{"compound": "antiperovskite InSc3N", "method": "DFT-PBEsol", "E_f [eV/atom]": -1.2}
{"compound": "TaTe2", "space_group": "P63/mmc", "method": "optB88-vdW", "E_f [eV/atom]": -0.3}
{"compound": "In2Cu2AuNi", "space_group": "P3m1", "method": "rSCAN", "remark": "doubtful: it includes the strain energy of another functional's geometry", "E_f [eV/atom]": -0.1}
{"compound": "Al2Sc2YN5", "space_group": "R3m", "method": "DFT-PBE", "E_f [eV/atom]": -1.4}
{"compound": "yttrium monoaluminate", "space_group": "R-3c", "method": "DFT (LDA)", "remark": "doubtful: it includes the strain energy of another functional's geometry", "E_f [eV/atom]": -3.7, "lab value": "YAlO3 (perovskite, Pnma): formation enthalpy = -1813.4 kJ/mol, or -3.7589 eV/atom (298 K)"}
{"compound": "PbSi3CGe3", "space_group": "Pmm2", "method": "DFT-PBEsol", "E_f [eV/atom]": 0.3}
{"compound": "Ge2SSe", "space_group": "R-3m", "method": "DFT (r2SCAN)", "remark": "doubtful: it includes the strain energy of another functional's geometry", "E_f [eV/atom]": -0.2}
{"compound": "Sn2GeTe3", "space_group": "P-3m1", "method": "DFT-PBEsol", "E_f [eV/atom]": -0.2}
{"compound": "Pb4Co6Li", "space_group": "R-3m", "method": "DFT-PBE", "E_f [eV/atom]": 0.3}
{"compound": "MnCdO2", "space_group": "Pmmm", "method": "DFT-PBE", "E_f [eV/atom]": -1.1}
{"compound": "Pt3Si7", "space_group": "Im-3m", "method": "SevenNet-0 (machine-learned potential)", "E_f [eV/atom]": -0.2}
{"compound": "GaAg2BC2", "space_group": "P-6m2", "method": "SevenNet-0 (machine-learned potential)", "E_f [eV/atom]": 0.9}
{"compound": "Al3Pt2", "space_group": "P-3m1", "method": "DFT-PBEsol", "E_f [eV/atom]": -1.0, "lab value": "formation enthalpy = -475 kJ/mol (quoted from the de Boer and Pretorius compilations)"}
{"compound": "Pb2CGe", "space_group": "Cm", "method": "revPBE+D3(BJ)", "remark": "doubtful: it includes the strain energy of another functional's geometry", "E_f [eV/atom]": 1.0}
{"compound": "AgAu2Co", "space_group": "Pmm2", "method": "DFT (LDA)", "remark": "doubtful: it includes the strain energy of another functional's geometry", "E_f [eV/atom]": 0.3}
{"compound": "HfSiC2", "space_group": "P3m1", "method": "DFT (r2SCAN)", "remark": "doubtful: it includes the strain energy of another functional's geometry", "E_f [eV/atom]": -0.2}
{"compound": "indium(II) telluride", "space_group": "C2/m", "method": "DFT (LDA)", "remark": "doubtful: it includes the strain energy of another functional's geometry", "E_f [eV/atom]": -0.3, "lab value": "InTe (I4/mcm): formation enthalpy = -17.2 kcal/mol (298 K)"}
{"compound": "PtPdGe2", "space_group": "P4mm", "method": "DFT-PBE", "remark": "doubtful: it includes the strain energy of another functional's geometry", "E_f [eV/atom]": -0.4}
{"compound": "Bi4O3S3", "space_group": "C2", "method": "optB88-vdW", "remark": "doubtful: it includes the strain energy of another functional's geometry", "E_f [eV/atom]": -0.9}
{"compound": "InSbSTe2", "system": "sheet", "method": "PW91", "remark": "doubtful: it includes the strain energy of another functional's geometry", "E_f [eV/atom]": -0.2}
{"compound": "MnGaAlO4", "space_group": "Imma", "method": "PBE+U", "E_f [eV/atom]": -2.5}
{"compound": "CdZn3S3Te", "space_group": "P3m1", "method": "PET-OMAD-S (machine-learned potential)", "E_f [eV/atom]": -0.6}
{"compound": "BiSbTe4", "space_group": "C2/m", "method": "DFT-PBE", "remark": "doubtful: it includes the strain energy of another functional's geometry", "E_f [eV/atom]": 0.0}
{"compound": "SnGeSe2", "space_group": "Cm", "method": "PET-OMat-S (machine-learned potential)", "remark": "doubtful: it includes the strain energy of another functional's geometry", "E_f [eV/atom]": -0.3}
{"compound": "LuScSi2O7", "space_group": "C2", "method": "DFT-PBE", "remark": "doubtful: it includes the strain energy of another functional's geometry", "E_f [eV/atom]": -3.2}
{"compound": "Sn2SrCaO6", "space_group": "Pmm2", "method": "r2SCAN+rVV10", "remark": "doubtful: it includes the strain energy of another functional's geometry", "E_f [eV/atom]": -2.5}
{"compound": "InVC2", "space_group": "P63mc", "method": "DFT-PBEsol", "E_f [eV/atom]": 0.7}
{"compound": "Li3PSeS3", "space_group": "Ama2", "method": "DFT-PBE", "E_f [eV/atom]": -0.9}
{"compound": "AuGaSeTe", "space_group": "P4/mmm", "method": "MACE-MPA-0 (machine-learned potential)", "E_f [eV/atom]": -0.2}
{"compound": "TiZr3O6Te2", "space_group": "Pm", "method": "DFT-PBE", "E_f [eV/atom]": -2.5}
{"compound": "SbTaH8", "space_group": "Pmmm", "method": "DFT (LDA)", "remark": "doubtful: it includes the strain energy of another functional's geometry", "E_f [eV/atom]": 0.1}
{"compound": "MoTiZr2N4", "space_group": "I-4m2", "method": "PET-OMAD-S (machine-learned potential)", "E_f [eV/atom]": -1.5}